| crystal | space group | system | theory | remark | result | measured |
|---|---|---|---|---|---|---|
| monoclinic BaVI4 | P2/m | - | r2SCAN+D3(BJ) | - | density 4.694 g/cm³; mean distance to the nearest neighbour 2.996 Å; lattice constant a 6.845 Å; lattice constant b 4.407 Å; lattice constant c 8.172 Å; mean distance from the Ba site to its 6 nearest neighbours 3.400 Å | - |
| monoclinic C20H8S2 | P21/c | at 4.5 GPa | DFT (LDA) | - | theoretical band gap 1.86 eV | - |
| La3Ag3Bi4 | I-43d | - | GW (G₀W₀@r2SCAN) | - | theoretical band gap 0.84 eV | - |
| orthorhombic Co8InSiAl6 | Fmmm | - | MACE-MPA-0 (machine-learned potential) | - | formation energy -0.46 eV/atom | - |
| hexagonal KS | P-62m | - | DFT (LDA) | doubtful: it includes the strain energy of another functional's geometry | formation energy -1.05 eV/atom | formation enthalpy = -432 kJ/mol for K2S2 (powder, 298.15 K, National Bureau of Standards selected value from evaluated thermochemical measurements) |
| Ba2LuRuO6 | P4/mmm | - | hybrid DFT (HSE06) | - | theoretical band gap 0.00 eV | - |
| triclinic NaSeO4 | P-1 | - | PBEsol+D3 | doubtful | hole mass (harmonic mean over directions) 8.486 m_e | - |
| Ti3VS3Se5 | P3m1 | - | r2SCAN+D3(BJ) | - | theoretical band gap 0.00 eV | - |
| tetragonal V4Co5Sb5 | I-4 | +1% biaxial strain in the (100) plane | WC | doubtful | mean electron effective mass 1.07 m_e | - |
| tetragonal CaSc2CSn | P4/mmm | - | PET-OMAD-S (machine-learned potential) | - | bulk modulus 84 GPa | - |
| monoclinic TaAs2 | C2/m | -2% biaxial strain in the (001) plane | PET-OMat-S+D3(BJ) (machine-learned potential) | - | volume 17.2 Å³/atom | - |
| hexagonal K2AgAuS2 | P-6m2 | P-6m2 order with 0% unlike pairs | AM05 | - | theoretical band gap 0.00 eV | - |
| tetragonal InGa6P7 | I-4m2 | - | GFN1-xTB (tight binding) | - | volume 22.8 Å³/atom | - |
| orthorhombic FeTe5 | Cmmm | - | DFT (PBEsol) | - | net magnetic moment 0.27 μB/atom | - |
| orthorhombic VWAs2 | Pmc21 | - | optB86b-vdW | doubtful: it includes the strain energy of another functional's geometry | formation energy -0.25 eV/atom | - |
| NaCl-type HgSe | - | at 4.5 GPa | DFT (LDA) | - | density of states within about 0.2 eV of the Fermi level 0.507 states/eV per atom; mean Fermi velocity 7.247 10⁵ m/s | - |
| tetragonal Mg2ZrCu4Ge | P4/mmm | - | DFT (r2SCAN) | - | density 6.338 g/cm³; mean distance to the nearest neighbour 2.697 Å; lattice constant a 4.203 Å; lattice constant c 6.920 Å; mean distance from the Cu site to its 14 nearest neighbours 2.899 Å | - |
| orthorhombic La4RuAu3 | Pmm2 | - | SevenNet-l3i5 (machine-learned potential) | - | volume 27.0 Å³/atom | - |
| rhombohedral InSnPS6 | R3 | - | LAK | - | theoretical band gap 1.34 eV | - |
| monoclinic Zn2CrO4 | C2/c | - | MACE-MPA-0 (machine-learned potential) | - | shear modulus (Hill average) 15.08 GPa; Young's modulus (Hill average) 41.25 GPa; Poisson's ratio (Hill average) 0.367; longitudinal speed of sound in a polycrystal 4.277 km/s; transverse speed of sound in a polycrystal 1.957 km/s; elastic Debye temperature 267.1 K | - |
| tetragonal HgZr2Mo | P4/mmm | - | PET-OMat-S (machine-learned potential) | - | lowest optical phonon at the zone centre (negative if imaginary) 90.27 cm⁻¹ | - |
| monoclinic WPO4F | C2/c | +1% biaxial strain in the (001) plane | DFT (r2SCAN) | - | longest distance from W to its first shell of neighbours 2.003 Å; strain normal to the (001) plane -0.610 % | - |
| cubic TiGa7 | Fm-3m | - | DFT (PBEsol) | - | density of states within about 0.2 eV of the Fermi level 0.529 states/eV per atom | - |
| Mo | - | -2.25% biaxial strain in the (111) plane, other dimensions held | spline MEAM (force field) | - | energy relative to the unstrained cell 29.94 meV/atom; mean in-plane stress, positive in tension -14.52 GPa | - |
| trigonal MnHfSb2 | P-3m1 | - | HSE12 | - | density of states within about 0.2 eV of the Fermi level 0.219 states/eV per atom; spin polarisation near the Fermi level -26.72 %; shear modulus (Hill average) 38.47 GPa; Young's modulus (Hill average) 96.50 GPa; elastic constant C11 103.9 GPa; elastic constant C12 45.92 GPa | - |
| tetragonal WCr2PtC | P4/mmm | +1% biaxial strain in the (001) plane | DFT (PBEsol) | - | net magnetic moment 0.00 μB/atom | - |
| zinc-blende MgSe | F-43m | -3% biaxial strain in the (001) plane | hybrid DFT (HSE06) | - | density 3.341 g/cm³; mean distance to the nearest neighbour 2.557 Å; shortest distance from Se to its first shell of neighbours 2.557 Å; longest distance from Se to its first shell of neighbours 2.557 Å; strain normal to the (001) plane 3.889 % | unstrained MgSe (phase not stated): density = 4.21 g/cm³ |
| Ta3NbN4 | Imm2 | +1% biaxial strain in the (010) plane | DFT (LDA) | - | theoretical band gap 0.00 eV | - |
| TiNiGe | P-6m2 | on the lattice of TiIrGe | DFT (LDA) | - | density of states within about 0.2 eV of the Fermi level 0.732 states/eV per atom; mean Fermi velocity 2.521 10⁵ m/s | - |
| cubic MoO2 | Fm-3m | - | OFR2 | - | largest spin moment on one atom 1.786 μB | - |
| orthorhombic ordered Al0.625Ga0.375N | C222 | +1.5% uniaxial strain along [100] | DFT (r2SCAN) | - | energy relative to the unstrained cell 2.862 meV/atom; uniaxial stress, positive in tension 7.157 GPa | - |
| triclinic C10H20MgO12 | P-1 | at 1 GPa | PET-OMat-S+D3(BJ) (machine-learned potential) | - | lowest optical phonon at the zone centre (negative if imaginary) 66.39 cm⁻¹ | - |